Calculated properties

nickel sulfide Ni$_{3}$S$_{2}$ (Cmcm, #63) by DFT (r2SCAN) → volume 12.0 Å3/atom [expt.: Ni3S2 (R32): volume 13.60 Å³/atom (diffraction)]
Y2CI2 (R-3m) by r2SCAN+D4 → volume 27.3 Å3/atom